{"formula": "SmPdGa3", "sg": "I-4m2", "xc": "r²SCAN+rVV10", "remark": "4f levels left out", "calculated bandgap [eV]": 0.00}
{"formula": "MgZn₂Se₃", "sg": "Cc, no. 9", "xc": "r²SCAN", "formation energy from the elements [eV per atom]": -1.05}
{"formula": "Ni2GeO4", "sg": "Fd-3m", "case": "ion: Li, by: interstitial, directions: 1", "xc": "HSE06 (on a learned potential's structures, which DFT didn't relax again where its forces were small, with any size correction from that potential's own relaxations, and in HSE06's lattice)", "HSE06 migration barrier of interstitial Li along the lowest-energy path [eV]": 0.273}
{"formula": "K₄UO₅", "sg": "P-1, no. 2", "xc": "r²SCAN", "energy to create one oxygen vacancy on a crystal facet [eV]": 4.37}
{"formula": "bismite (Bi₂O₃)", "xc": "HSE06+D3", "magnetic moment per atom [μB per atom]": 0.00}
{"formula": "CuAuSn", "sg": "P6₃/mmc, no. 194", "xc": "r²SCAN", "volume [Å³/atom]": 17.9}
{"formula": "defect chalcopyrite ZnGa₂Se₄", "xc": "r²SCAN", "volume [Å³/atom]": 24.2}
{"formula": "K₄ZrSe₄", "sg": "P4₂/nmc, no. 137", "xc": "r²SCAN+rVV10", "volume [Å³/atom]": 34.3}
{"formula": "Zr₂CoCuSn₂", "sg": "I-42d, no. 122", "xc": "r²SCAN", "compression modulus [GPa]": 126}
{"formula": "kotulskite (PdTe)", "sg": "P63/mmc", "case": "(10-10) surface", "xc": "RPBE", "DFT-RPBE adsorption energy E_ads of H [eV]": 0.34}
{"formula": "(130)-oriented CaGeO₃ surface", "sg": "Cmcm, no. 63", "case": "atoms: as cut", "xc": "band alignment in G0W0 (on r²SCAN's bands)", "E_vac − E_VBM at the G0W0 level [eV]": 6.59, "electron affinity χ at the G_0W_0 level [eV]": 1.25}
{"formula": "Pb3V2O8", "sg": "R-3m", "xc": "r²SCAN", "volume [Å³/atom]": 14.5, "observed": "volume 16.27 Å³/atom (diffraction)"}
{"formula": "VB", "sg": "Pnma, no. 62", "xc": "r²SCAN", "calculated density [g/cm3]": 5.70, "decomposition energy (negative if stable) [meV/atom]": 9, "cohesive energy E_c [eV per atom]": 6.34, "N(E_F) [per eV per atom]": 0.24, "observed": "VB (Cmcm): density 5.6 g/cm³"}
{"formula": "Rb₂NaCeF₆", "sg": "Fm-3m, no. 225", "xc": "HSEsol", "calculated direct band gap [eV]": 3.40, "calculated density [g/cm3]": 4.06, "decomposition energy (negative if stable) [meV/atom]": 47}
{"formula": "MgS", "sg": "F-43m", "xc": "r²SCAN+rVV10", "STH level depth [eV]": 0.80, "self-trapping energy of the hole polaron [eV]": 0.195}
{"formula": "(101)-oriented Sr₂Pd surface", "sg": "Pnma, no. 62", "case": "slab: large", "xc": "RPBE", "remark": "relaxed again to a c axis 13% longer than its try's", "DFT-RPBE adsorption energy E_ads of O [eV]": -2.19}
{"formula": "ScGeTe₃", "sg": "P2₁/m, no. 11", "xc": "r²SCAN+rVV10", "volume [Å³/atom]": 29.7}
{"formula": "CaPd₇Se₁₆O₄₀", "sg": "P-1, no. 2", "xc": "HSE06+D3", "magnetic moment per atom [μB per atom]": 0.00}
{"formula": "K2PtAs2Se6", "sg": "P-3", "xc": "r²SCAN", "ε_∞ (r2SCAN)": 8.24}
{"formula": "rhombohedral Bi₂Te₃", "case": "no spin", "xc": "r²SCAN+rVV10", "calculated bandgap [eV]": 0.69, "observed": "Bi2Te3 (rhombohedral, R-3m): band gap 0.14 eV (ceramic, 300 K, FTIR optical absorption)"}
{"formula": "CsNaTe", "sg": "P4/nmm", "xc": "r²SCAN+rVV10", "magnetic moment per atom [μB per atom]": 0.00}
{"formula": "Zr₂Si", "sg": "I4/mcm, no. 140", "xc": "r²SCAN", "calculated density [g/cm3]": 6.01, "decomposition energy (negative if stable) [meV/atom]": -46, "cohesive energy E_c [eV per atom]": 6.18, "N(E_F) [per eV per atom]": 0.44, "observed": "density 5.96 g/cm³ (C16 tetragonal)"}
{"formula": "WC-type NbN", "case": "dilute Sb dopant", "xc": "r²SCAN", "solution energy of Sb on the N site [eV]": 7.80, "E_sol(Sb_N) at the solubility limit [eV]": 8.03, "relaxation volume of Sb on the N site [Å^3]": 21.6}
{"formula": "La₃Sb₂Te", "sg": "Immm, no. 71", "xc": "GGA-PBEsol", "calculated density [g/cm3]": 6.55, "decomposition energy (negative if stable) [meV/atom]": -3, "N(E_F) [per eV per atom]": 0.35}